DFT results

We ran DFT-PBE on NaLiTaNbO6 [R3] (+1.5% biaxial strain in the (11-20) plane) and found that its volume is 12.0 Å³/atom.
When LiInPCl [#187] is calculated with PET-MAD-S 1.6 (machine-learned potential), the volume is 25.5 Å³/atom.
We ran SevenNet-0 (machine-learned potential) on epsilon-iron monosilicide [#198] and found that its volume is 11.0 Å³/atom.
We ran MACE-MPA-0 (machine-learned potential) on Cd6S5Se [Cm] (+1% biaxial strain in the (001) plane) and found that its volume is 27.1 Å³/atom.
We ran DFT-r2SCAN on hexagonal InGaO₃ and found that its volume is 11.5 Å³/atom. In the lab, it shows a volume of 11.42 Å³/atom (diffraction).
We ran SevenNet-0 (machine-learned potential) on TiSn₃O₆ [#123] and found that its volume is 13.2 Å³/atom.
When W₃Fe [#166] is calculated with DFT-PBEsol, the volume is 14.7 Å³/atom.
We ran DFT-r2SCAN on TaN [P63/mmc] and found that its volume is 10.6 Å³/atom. When it is measured, the volume is 9.89 Å³/atom (diffraction).
We ran MACE-MPA-0 (machine-learned potential) on In₂Ga₂AlAs₅ [#5] and found that its volume is 26.0 Å³/atom.
When LaBiSc₂O₆ [#156] (at 7.5 gigapascals) is calculated with DFT-PBE, the volume is 13.2 Å³/atom.
We ran DFT-r2SCAN on ScGaAl2N4 [Pm] (+4.5% biaxial strain in the (010) plane) and found that its volume is 12.4 Å³/atom.
We ran DFT (LDA) on Sc₃FeC₄ [#71] and found that its volume is 10.5 Å³/atom. In experiments on it, the volume is 11.16 Å³/atom (293 K, diffraction).